First-principles data

r²SCAN gives the Sn_Mg defect in cubic Mg6Si2N [Fm-3m, no. 225] (1 in 48) a lattice constant a of 8.468 Å, a mean distance from the doped site to its nearest neighbour of 2.239 Å and a change in volume per atom of 0.218 %.

HSE06 gives trigonal PtNiSr6 [P312, no. 149] a bulk modulus of 19 GPa.

PBEsol predicts that tetragonal ordered IrIn0.5Ga0.5 [P4/mmm, no. 123] has a volume of 15 Å³ per atom.

HSE06 predicts that the Se_P defect (next to 6 Hf and 3 Os) in trigonal OsHfP [P31m, no. 157] (1 in 9) (remark: doubtful: it includes the strain energy of another functional's geometry) has a substitution energy of 2.0 eV.

MACE-MPA-0 (machine-learned potential) gives Pt2Ni2CuRu3 [I4mm] a bulk modulus of 225 GPa.

HSE06 predicts that the v_Pt^{0} defect (next to 6 Ir and 6 Pt) in tetragonal Pt5Ir4 [I4/mmm, no. 139] (27-atom cell) has a density of states within about 0.4 eV of the Fermi level of 0.934 states/eV per atom.

r²SCAN gives the (100) surface of V2Al3 [P4/m] (9.0 Å film) a work function of 3.9 eV.

DD-r2SCANH predicts that rhombohedral GaLaO3 has a computed widest gap near the Fermi level of 6.209 eV and a computed gap between filled and empty levels of 6.209 eV. In experiments on GaLaO3 (Pnma), the band gap is 4.4 eV.

HSE06 predicts that Ba5SeS3Te [Imm2] has a density of 4.600 g/cm³, a mean distance to the nearest neighbour of 3.226 Å, a lattice constant a of 4.636 Å, a lattice constant b of 6.621 Å, a lattice constant c of 23.27 Å and a mean distance from Se to its 6 nearest neighbours of 3.288 Å.

PBEsol predicts that the (110) surface of MnRu2Sn [Fm-3m] (4.3 Å film) (remark: not the ground state) has a magnetic moment of 0.6 μB per atom.

SevenNet-0 (machine-learned potential) gives the Cd_In defect (site 5 of 7) in monoclinic In7P6Sb [Cm, no. 8] (1 in 21) a substitution energy of 0.0 eV.

PBEsol predicts that monoclinic Pt3CoNb4Ge4 [Pm, no. 6] has a formation energy of -0.6 eV per atom.